DFT results

TaPd₂Cu [I4/mmm] was studied in LDA, where its cell volume per atom equals 14 Å³ per atom.
Within HSE06, Nb₈Mo [I4/mmm] is found to have a formation energy of 0.0 eV atom⁻¹.
Within revTPSS, LaLi₃Al₂ [P6/mmm] (uniaxially strained by -0.5% along [112̄0]) (remark: doubtful: the cells may differ in a second way, such as a distortion that only some of them made, so their differences needn't come from the stated change) is found to have a density of states N(E) averaged over approximately E_F ± 0.2 eV of 0.841 states/eV per atom.
Within SCC-DFTB+LJ (tight binding), C₂₄H₂₈N₂O₄ [C2/c] (P = 2 GPa) (remark: doubtful) is found to have a hole eff. mass (directional harmonic avg.) of 3.804 m_0.
Within HSE06, In₆AlAs₆P [R3m] (-3% biaxial strain parallel to (0001)) is found to have a calculated smallest valence-to-conduction band gap at the same k-point of 0.777 eV, an E_strained − E_unstrained of 22.07 meV/atom and a mean in-plane normal stress in the tension-positive convention of -4.416 GPa.
Within r2SCAN, Mg₂ZnAs₂ [Ibam] (uniaxially strained by -3% along [001]) is found to have a calculated smallest valence-to-conduction band gap at the same k-point of 0.655 eV.
When C40H60N2O6 (P-1) is measured, a = 5.097, b = 10.746, c = 16.604 Å (single crystal, 120 K, single-crystal X-ray diffraction, on the paper's own axes). Within rVV10, C40H60N2O6 [P-1] (at 1 GPa) is found to have a unit-cell edge length a of 4.796 Å, a cell parameter along the b axis of 10.43 Å, a cell parameter along the c axis of 16.32 Å, a density of 1.372 g/cc, a nearest-neighbor distance averaged over all atoms of 1.128 Å and a smallest first-neighbour distance of nitrogen of 1.366 Å.
Zr₃V₂Se₁₀ [C2/m] was studied in r2SCAN+D3(BJ), where its cell volume per atom equals 23 Å³ per atom.